DFT results

| formula | symmetry | system | functional | remark | atomic volume [Å3/atom] | observed |
|---|---|---|---|---|---|---|
| AgCo2BO4 | I-42m | - | PET-OMat-S (machine-learned potential) | not the ground state | 10.7 | - |
| ZrTiAl6 | P-6m2 | - | DFT-r2SCAN | - | 16.4 | - |
| Ti2Ru5Ir | Amm2 | - | DFT-r2SCAN | - | 14.1 | - |
| IrPd | R-3m | - | rSCAN | - | 14.5 | - |
| InAu2ZnAl | P3m1 | - | LAK | - | 20.5 | - |
| BaLaZn2Si2 | P-3m1 | - | DFT-HSE06 | - | 24.8 | - |
| Sn2SiS2Se4 | P3m1 | - | PET-OMAD-S+D3(BJ) (machine-learned potential) | - | 21.3 | - |
| Al2AsP | P-4m2 | - | mBEEF | - | 21.6 | - |
| K2TlPO4 | I-42m | - | DFT-r2SCAN | - | 17.8 | - |
| HfVI6 | P-31m | - | PET-OMat-S+D3(BJ) (machine-learned potential) | not the ground state | 35.7 | - |
| Ba2BiNbO6 | C2/m | -0.8% uniaxial strain along [001] | DFT-PBEsol | - | 15.5 | - |
| ScAlN2 | R3m | under 16 GPa pressure | DFT-r2SCAN | - | 11.5 | - |
| La3SeS2 | P-3m1 | - | optB88-vdW | - | 26.4 | - |
| YSc2Al3N6 | P-3m1 | - | DFT-PBEsol | - | 10.2 | - |
| LiNbOsSi | F-43m | - | DFT-PBEsol | - | 13.6 | - |
| Zn3IrSn8 | Pm-3m | - | r2SCAN+SOC | - | 23.9 | - |
| Ba2InPO6 | Fm-3m | (001) biaxial strain, ε = +1.5% | DFT-r2SCAN | - | 12.6 | - |
| AlZn | Cm | - | DFT-PBEsol | - | 15.3 | - |
| Ga2GeSe | I-42d | under 4 GPa pressure | MACE-MPA-0+D3(BJ) (machine-learned potential) | - | 22.4 | - |
| Mo3Au2 | I4/mmm | - | SevenNet-l3i5 (machine-learned potential) | - | 17.0 | - |
| Ta2VB4 | Immm | - | DFT-r2SCAN | - | 9.8 | - |
| Hf4GeC2S | P-6m2 | - | DFT-PBEsol | - | 15.0 | - |
| RhPdCuAl | F-43m | under 12 GPa pressure | PET-MAD-S 1.6 (machine-learned potential) | - | 12.4 | - |
| ZrGeO4 | Cmmm | (010) biaxial strain, ε = -0.75% | DFT (LDA) | - | 10.9 | unstrained ZrGeO4 (I41/a): volume = 10.41 Å³/atom (diffraction) |